compound	symmetry	system	theory	remark	result	experiment
Li2AuGeTe4	I-42m	-	r2SCAN+rVV10	-	G-modulus 2 GPa; Young's modulus E 7 GPa	-
Na2BiScTe4	P2/m	(001) surface	r2SCAN+rVV10	-	surface energy σ 0.46 J m⁻²	-
Ge1 Na1 O5 Rb1 Ti1	Cmme	-	r²SCAN	-	magnetic moment per atom 0.00 μ_B/atom	-
F1 Na1 O4 Sr4	I4/m	(310) surface plane	PBEsol	-	surface energy σ 0.52 J m⁻²	-
F3 K1 O1 Sn1	Pnma	-	HSE06	-	computed direct band gap 4.76 eV; computed fundamental gap including spin–orbit effects 4.76 eV; density 3.89 g/cm3; E_compound − E_competing phases 70 meV per atom	-
O8 Sn3 Zr1	Pmmm	(010) surface plane	r²SCAN	-	surface energy σ 1.28 J m⁻²	-
H4 Pd1 Rb2	P4₂/mnm	(112) surface plane	r²SCAN	-	surface energy σ 0.22 J m⁻²	-
HfGa	Cmcm	(111) surface	r²SCAN	-	surface energy σ 1.73 J m⁻²	-
Ni2 Po1	P3̄m1	-	r²SCAN	-	density 9.72 g/cm3; cohesive energy per atom 3.79 eV per atom; density of states at the Fermi level 0.792 per eV per atom	-
As1 Mo3 Nb1 W10	P4/nmm	-	r²SCAN	-	atomic volume 16.0 Å³ per atom	-
Ge2 Sr5	C2/c	-	r²SCAN	-	atomic volume 38.1 Å³ per atom	-
La1 Ni1 O3	P2₁/m	-	r²SCAN	-	compression modulus 157 GPa	La1 Ni1 O3 (R-3c): bulk modulus = 188 GPa (powder, room-temperature measurement)
KZnH3	P212121	neutral Zn vacancy	r²SCAN	-	net moment change per monovacancy (ΔM_vac) 0.00 μ_B	-
Cr4ZrN5	I4/m	-	PBEsol	-	density 6.63 g/cm3; E_compound − E_competing phases 172 meV per atom; density of states at the Fermi level 0.21 per eV per atom	-
MgNi2O4	I41/amd	-	HSE06	-	formation enthalpy -1.59 eV per atom	-
Fe16 Ge7 Mn6	Fm3̄m	-	r²SCAN	the magnetic order is undecided	largest atom-resolved magnetic moment 4.05 μ_B; magnetization 0.24 T; spin polarization ratio at the Fermi energy (absolute value) 14 %; energy by which FM order is favored over the best competing order -13 meV per magnetic atom	-
Mg2 O3 Ti1	P6̄m2	(112̄3) surface plane	r²SCAN	-	work function φ 3.24 eV	-
As2 Ca8 Cd2 S7	R3̄m	-	r2SCAN+rVV10	-	G-modulus 40 GPa; Young's modulus E 99 GPa	-
Co2 S6 Zr9	P6̄2m	-	r²SCAN	-	compression modulus 84 GPa	-
N3 Ti2 Zn1	R3m	-	r²SCAN	-	formation enthalpy -1.31 eV per atom	-
Au9 C12 Nb5 V13	P3m1	-	r²SCAN	-	density 10.34 g/cm3; E_compound − E_competing phases 32 meV per atom; cohesive energy per atom 5.99 eV per atom; density of states at the Fermi level 0.50 per eV per atom	-
Ir1 Mg1 Os1 V1	F4̄3m	(110) surface plane	r²SCAN	-	work function φ 4.44 eV	-
Ca2 Rh3 Si1	R3̄m	(101̄1) surface plane	r²SCAN	-	surface energy σ 1.29 J m⁻²	-
F6 Tl3 Y1	P2₁/c	-	r²SCAN	-	G-modulus 8 GPa; Young's modulus E 21 GPa	-
In1 N1 Zr3	Cmcm	(010) surface plane	r²SCAN	-	surface energy σ 1.76 J m⁻²	-
O3 Sr1 Ti1	C2/m	-	r2SCANh	-	formation enthalpy -3.35 eV per atom	O3 Sr1 Ti1 (Pm-3m): formation enthalpy = -398.9 kcal/mol
SiO2	I-43m	-	r²SCAN	-	density 1.77 g/cm3; E_compound − E_competing phases 16 meV per atom; cohesive energy per atom 6.46 eV per atom	SiO2 (amorphous): cohesive energy = 1851.5 kJ/mol (298 K, enthalpy of atomisation from thermochemical data); SiO2 (phase not stated): density = 2.65 g/cm³ (crystalline)
Pt5 Si1 Sn1	P4/mmm	(111) surface plane	r²SCAN	-	surface energy σ 1.66 J m⁻²	-
Al2 Ca1 Na2 O12 P2 Si1	Cc	-	HSE06	-	computed direct band gap 6.77 eV	-
Al1 Cu1 P4	P4₁	-	r²SCAN	-	density 3.13 g/cm3; E_compound − E_competing phases 19 meV per atom; cohesive energy per atom 3.84 eV per atom	-
Cl1 Dy1 O3 Ti1	C2/m	(001) surface plane	r2SCAN+rVV10	4f levels left out	EA (semi-local DFT) 4.08 eV; E_vac − E_VBM (semilocal DFT) 7.82 eV	-
Al3 O6 Sr2	I4̄3m	(321) surface plane	r²SCAN	may be polar	surface energy σ 1.16 J m⁻²	-